Q: What does r²SCANh give for KNaO (P4/nmm)?
A: The theoretical band gap is 3.84 eV.

Task: estimate the PBE result for Li₁₅Zn₂Si₃ (R3̄m).
Answer: density 1.75 g/cm³, energy above competing phases 19 meV/atom, cohesive energy 2.20 eV/atom and states at Fermi level 0.23 per eV per atom

Q: What does PBE give for Ga2CrSe4 (I-4)?
A: The largest atomic moment is 3.32 μB, the magnetisation is 0.00 T, the size of the spin polarisation at Fermi level is 0.0 % and the lead of parallel spins over the best other order is -12 meV per magnetic atom.

Q: What does r²SCAN+rVV10 give for Sn₃S₁₃ (Cm)?
A: The formation energy is -0.26 eV per atom.

Q: What does r2SCAN give for LaYFe₄ (F4̄3m)?
A: The largest atomic moment is 2.63 μB, the magnetisation is 0.91 T, the size of the spin polarisation at Fermi level is 78 % and the lead of parallel spins over the best other order is 58 meV per magnetic atom.

Task: estimate the r2SCAN result for MgS₂ (Pnnm).
Answer: bulk modulus 65 GPa

Task: estimate the AFQMC on cohesion (with the RPA's size correction) result for CsCl-type RbBr (Pm-3m).
Answer: cohesive energy by AFQMC 3.10 eV per atom and share of the cohesive energy that comes from correlation 28 %
Experimentally, RbBr (Fm-3m) has a cohesive energy of 3.05 eV per atom.

Q: What does r²SCAN+U give for MnF₂ (P4₂/nmc)?
A: The formation energy is -2.93 eV per atom.
In the lab, MnF2 (P42/mnm) shows a formation enthalpy of -190 kcal/mol (298 K).

Task: estimate the r2SCAN result for Na₃AgBi₂O₆ (C2).
Answer: formation energy -1.29 eV per atom

Q: What does r2SCAN give for V6PtAu (Pm-3)?
A: The shear modulus is 100 GPa and the Young's modulus is 253 GPa.

Q: What does r2SCAN give for Na₄CuMn₅O₁₀ (C2/m)?
A: The volume is 10.5 Å³ per atom.

Q: What does r²SCAN+U give for Rb₄Fe₃F₁₃ (P2/m)?
A: The largest atomic moment is 4.04 μB, the magnetisation is 0.00 T and the lead of parallel spins over the best other order is -79 meV per magnetic atom.

Task: estimate the r2SCAN result for CaPuF₅ (P4/mmm) (remark: the magnetic order is undecided).
Answer: largest atomic moment 4.60 μB, magnetisation 0.67 T and lead of parallel spins over the best other order 1 meV per magnetic atom

Task: estimate the r2SCAN result for Li₃Au₂As₂ (R3̄m).
Answer: formation energy -0.51 eV per atom

Q: What does r2SCAN give for 4H-BaGeO₃ (P6₃/mmc)?
A: The theoretical least direct gap is 2.16 eV.

Task: estimate the HSE06 result for Hf(AsO₄)Cl (C2/c).
Answer: theoretical band gap 5.93 eV

Task: estimate the vdW-DF3-opt2 result for NaSnN (P6₃mc).
Answer: formation energy -0.19 eV per atom

Q: What does r²SCAN+rVV10 give for Pt₃BrCl₅ (P1)?
A: The formation energy is -0.51 eV per atom.

Q: What does the Bethe-Salpeter equation (on r²SCAN's bands) give for RaHfO₃ (Pm3̄m)?
A: The binding energy of the lowest singlet exciton by the Bethe-Salpeter equation is 0.347 eV, the height of the first bright exciton above the lowest singlet is 12 meV, the separation of the lowest singlet from the first that isn't dark is 12 meV, the total oscillator strength of the first bright exciton is 2.84 per nm³, the best-polarised oscillator strength of the first bright exciton is 2.8 per nm³ and the height of the lowest singlet exciton above the lowest triplet is 17.2 meV.

Q: What does r²SCAN+U give for CoV₂O₆ (P1̄)?
A: The largest atomic moment is 2.57 μB, the magnetisation is 0.00 T and the lead of parallel spins over the best other order is -4 meV per magnetic atom.
In the lab, CoV2O6 (C2/m) shows an ordered moment of 4.77 μB (for Co, including a large orbital part, at 4 K, by neutron diffraction, on a powder) and a saturation moment per atom of 0.5 μB (powder, in a saturating field, 2 K, SQUID-VSM).

Task: estimate the PBE result for B₄CN₄ (Fmm2).
Answer: theoretical band gap 2.97 eV

Task: estimate the r2SCAN result for RbCdIn₂P₃ (P4₂/mmc).
Answer: density 4.41 g/cm³, energy above competing phases 26 meV/atom and cohesive energy 2.78 eV/atom

Task: estimate the r2SCAN result for Li₂PdO₂ (P4̄m2).
Answer: magnetic moment 0.00 μB per atom

Task: estimate the r2SCAN result for Li₄La₃Sn₄ (Immm).
Answer: theoretical band gap 0.00 eV